DFT results

At the PET-OMat-S (machine-learned potential) level, cubic lead titanate (space group Pm3̄m, cubic) (at 4 GPa) (remark: without LO-TO splitting) shows a top zone-centre optical mode of 483 cm⁻¹. In the lab, PbTiO3 (tetragonal, P4mm) at ambient pressure shows a highest zone-centre phonon of 794 cm⁻¹ (single crystal, A1(LO3) mode, Raman).
According to DFT-PBE, the yttrium scandium gallium nitride YSc₂GaN₄ (space group P4mm, tetragonal) has a hole effective mass (harmonic mean over directions) of 0.362 mₑ.
According to DFT-PBE, the cadmium nickel oxide CdNiO₂ (space group P3m1, trigonal) has an atomic volume of 14 Å^3/atom.
At the MS2 level, SnTe (space group Pm-3m) shows a density of states within about 0.2 eV of the Fermi energy of 0.662 states/eV per atom and an avg. Fermi velocity vF of 7.793 10⁵ m/s.
According to DFT-PBE, galena (lead sulfide) (space group Fm3̄m, cubic) ((001) biaxial strain, ε = -0.5%) (remark: without LO-TO splitting) has a top zone-centre optical mode of 62 cm⁻¹. Experiment gives unstrained PbS (Fm-3m) a highest zone-centre phonon of 65.04 cm⁻¹ (300 K, zone-centre TO phonon).
At the PBE+D3(BJ) level, TiPtS₂Se₂ (space group P2/m, monoclinic) shows a unit cell dimension a of 5.538 Å, a unit cell dimension b of 3.551 Å, a unit cell dimension c of 5.881 Å, a D_calc of 6.677 g/cc, a mean nearest-neighbour (NN) spacing of 2.454 Å and a β angle of the conventional unit cell of 90.98 °.
At the DFT-PBEsol level, the lithium nickel titanium sulfide Li₂NiTiS₄ (space group P2/m, monoclinic) (-1% axial strain in the [001] direction) shows a unit cell dimension a of 5.949 Å, a unit cell dimension b of 3.379 Å, a unit cell dimension c of 6.011 Å, a D_calc of 3.421 g/cc, a mean nearest-neighbour (NN) spacing of 2.378 Å and a shortest bond length from Li to its first coordination sphere of 2.485 Å.
According to DFT-PBE, zinc-blende gallium antimonide (space group F4̄3m, cubic) has a Vickers hardness (empirical model) of 4.333 GPa, a vL (polycrystal) of 3.956 km s⁻¹, a transverse sound velocity vt of the polycrystalline aggregate of 2.325 km s⁻¹ and a θD from the mean sound velocity of 247.1 K. In the lab, it shows a Knoop hardness of 4.5 GPa, a longitudinal speed of sound of 4.26 km/s (298 K), a transverse speed of sound of 2.52 km/s and a Debye temperature of 265 K (bulk value).
At the HSE06@PBE level, MgWO4 (space group I41/amd) shows a calculated electronic band gap of 6.3 eV. In experiments on MgWO4 (wolframite, monoclinic, P2/c), the band gap is 4.06 eV.
At the DFT-r2SCAN level, the barium lead tin oxide BaPbSn₂O₆ (space group P4/mmm, tetragonal) (+0.8% axial strain in the [110] direction) shows an average Poisson strain of -0.198 %.
According to BLYP, the lead ruthenium zirconium oxide PbRu₂ZrO₆ (space group P4/mmm, tetragonal) has a spin polarisation in the vicinity of the Fermi level of -45.06 % and a maximum local spin moment of 0.464 Bohr magnetons.
At the DFT-PBE level, intermetallic ScAg₂ (space group I4/mmm, tetragonal) shows a lowest optical-branch frequency at the BZ center (negative for an imaginary mode) of 119.4 cm⁻¹.
According to MACE-MPA-0 (machine-learned potential), the potassium copper oxide KCu₄O₃ (space group P4/mmm, tetragonal) has a formation energy per atom of -0.5 eV/atom.
At the HSE06@PBE level, ordered Ga₀.₇₅Al₀.₂₅Sb (space group Pmm2, orthorhombic) (+1.5% strain along [010], no Poisson relaxation) shows a calculated electronic band gap of 0.8 eV.
At the DFT-r2SCAN level, the niobium iron phosphide NbFeP (space group F4̄3m, cubic) shows an electron effective mass m* of 0.29 mₑ.
At the PET-MAD-S 1.6 (machine-learned potential) level, the tungsten vanadium carbide WVC₂ (space group Pmm2, orthorhombic) ((100) biaxial strain, ε = -1.5%) shows a strain energy of 9.321 meV atom⁻¹ and an average in-plane stress (tensile positive) of -10.18 GPa.
At the DFT (LDA) level, the manganese zinc sulfide Mn₂ZnS₃ (space group Immm, orthorhombic) (+3% axial strain in the [001] direction) (remark: not the ground state) shows a net magnetic moment μ of 1.4 μ_B/atom.
According to DFT-PBEsol, a 2D sheet of cadmium iron bromide CdFeBr₄ has a calculated electronic band gap of 0.0 eV.
According to WC, tetragonal tungsten trioxide (space group P4/ncc, tetragonal) has a formation energy per atom of -2.2 eV/atom. Experiment gives WO3 (yellow, P21/c) a formation enthalpy of -840 kJ/mol (298 K).
According to DFT-PBE, Ir2Hg2O7 (space group Fd-3m) has a calculated electronic band gap of 0.0 eV.
At the DFT (LDA) level, MgPbO3 (space group Pm-3m) (remark: doubtful) shows a density of states within about 0.2 eV of the Fermi energy of 0.089 states/eV per atom.
At the optB88-vdW level, the tin molybdenum selenide SnMoSe₄ (space group P6̄m2, hexagonal) shows an atomic volume of 24 Å^3/atom.
According to DFT-PBE, ordered Cd₀.₅Zn₀.₅O (space group P4/mmm, tetragonal) has a calculated electronic band gap of 0.0 eV.
According to DFT-PBEsol, the titanium tungsten molybdenum carbide TiWMoC₂ (space group R3m, rhombohedral) has a calculated electronic band gap of 0.0 eV.
According to PBE0@PBE, wurtzite cadmium telluride (-0.5% axial strain in the [11̄00] direction) has a calculated direct gap Eg,dir of 2.228 eV. In the lab, CdTe (P63mc) shows a band gap of 1.47 eV (film, UV-Vis absorption).
According to PBE+D3(BJ), ordered W₀.₇₅Mo₀.₂₅Se₂ (space group Pmm2, orthorhombic) ((010) biaxial strain, ε = +1.5%) has a hole effective mass (harmonic mean over directions) of 0.784 mₑ, a strain energy of 5.899 meV atom⁻¹ and an average in-plane stress (tensile positive) of 3.276 GPa.
At the DFT-PBEsol level, AsFe2SbO6 (space group R3m) (remark: not the ground state) shows a net magnetic moment μ of 1.0 μ_B/atom.
At the DFT-PBEsol level, intermetallic Ru₄Ir (space group Cm, monoclinic) (+3% strain along [010], no Poisson relaxation) shows a density of states within about 0.2 eV of the Fermi energy of 0.808 states/eV per atom, a strain energy of 21.85 meV atom⁻¹ and a longitudinal stress in uniaxial tension (+) or compression (−) of 16.85 GPa.
According to DFT-PBEsol, TaSiCSn (space group Pmm2, orthorhombic) has a D_calc of 8.531 g/cc, a mean nearest-neighbour (NN) spacing of 2.130 Å, a unit cell dimension a of 2.956 Å, a unit cell dimension b of 3.063 Å, a unit cell dimension c of 7.304 Å and a mean distance d_avg of the 2 nearest atoms from the Ta site of 2.682 Å.
According to DFT-PBE, intermetallic FeCo₆Pt (space group P4/mmm, tetragonal) (remark: doubtful: it includes the strain energy of another functional's geometry) has a formation energy per atom of 0.0 eV/atom.
According to DFT-PBEsol, In₂Ga₂SbAs₃ (space group Pm, monoclinic) has a mean distance d_avg of the 4 nearest atoms from the Sb site of 2.669 Å.
According to WC, germanium-I has an atomic volume of 23 Å^3/atom. In the lab, it shows a volume of 22.64 Å³/atom (298 K, diffraction).